First-principles data

Q: What does r2SCAN give for Ag3ClF3 (P-1)?
A: The energy above hull is 16 meV/atom, the cohesive energy is 2.86 eV/atom and the density is 5.80 g/cm³.

Task: estimate the r2SCAN+rVV10 result for trigonal (NH4)2SnF6 (#164).
Answer: electron mass (in the ab plane) 0.63 m_e and electron mass (along c) 0.64 m_e

Task: estimate the r2SCAN result for monoclinic HfTiNb (#12).
Answer: width of hyperbolic range 0.00 eV and mean interband ε2 from 800 to 2500 nm 55

Task: estimate the r2SCAN+U result for monoclinic manganese fluosilicate (MnSiF6) (#14).
Answer: shear modulus 28.3 GPa, Young's modulus 63.4 GPa, Poisson ratio 0.12, density 3.33 g/cm³, hydrostatic bulk modulus 26.7 GPa and universal anisotropy index 3.3

Q: What does r2SCAN+rVV10 give for monoclinic Ba3Sb2S7 (#15)?
A: The calculated least direct gap is 2.20 eV and the calculated band gap with spin-orbit coupling is 2.14 eV.

Q: What does HSE06 give for orthorhombic BaYAgSeS2 (#63)?
A: The calculated least direct gap is 2.53 eV and the calculated band gap with spin-orbit coupling is 2.29 eV.

Task: estimate the r2SCAN+rVV10 result for tetragonal LaScSb (#129).
Answer: permittivity at 633 nm (ε1) 4.2 and permittivity at 633 nm (ε2) 11

Task: estimate the r2SCAN+rVV10 result for monoclinic La6SiSe2S3 (#12).
Answer: mean Bader charge (La) 1.57 e, mean Bader charge (Si) -1.91 e, mean Bader charge (Se) -1.46 e and mean Bader charge (S) -1.54 e

Task: estimate the r2SCAN result for rhombohedral BaRh6Ga12 (#166).
Answer: plasma frequency 3.27 eV, rms Fermi velocity 5.03 ×10⁵ m/s, resistivity times mean free path 25.5 ×10⁻¹⁶ Ω m², lowest plasma frequency 2.98 eV, highest plasma frequency 3.40 eV and resistivity times mean free path along best axis 24.0 ×10⁻¹⁶ Ω m²

In the lab, UMoO6 (P21/c) shows a volume of 16.21 Å³/atom (diffraction).
Q: What does r2SCAN give for UMoO6 (P21/c)?
A: The volume is 17 Å³/atom.

Q: What does HSE06 give for MgMn2O8 (P-3m1)?
A: The calculated least direct gap is 2.84 eV and the calculated band gap with spin-orbit coupling is 2.74 eV.

Task: estimate the r2SCAN+U result for monoclinic Cu4CoBr6F (#8).
Answer: mean Bader charge (Cu) 0.70 e, mean Bader charge (Co) 1.12 e, mean Bader charge (Br) -0.52 e and mean Bader charge (F) -0.78 e

Q: What does r2SCAN+rVV10 give for C6H18N2O6S2Zn (C2/c)?
A: The mean Bader charge (N) is -1.19 e, the mean Bader charge (H) is 0.18 e, the mean Bader charge (Zn) is 1.38 e, the mean Bader charge (C) is 0.12 e, the mean Bader charge (O) is -1.37 e and the mean Bader charge (S) is 2.60 e.

Task: estimate the r2SCAN result for tetragonal Rh2IrAl3 (#123).
Answer: bulk modulus 227 GPa

Q: What does r2SCAN give for trigonal Ra3HfSn2O9 (#164)?
A: The mean Bader basin volume (Ra) is 24.1 Å³, the mean Bader basin volume (Hf) is 9.9 Å³, the mean Bader basin volume (Sn) is 9.9 Å³ and the mean Bader basin volume (O) is 13.2 Å³.

Q: What does r2SCAN give for hexagonal Mg2PtGe (#194)?
A: The formation energy is -0.6 eV/atom.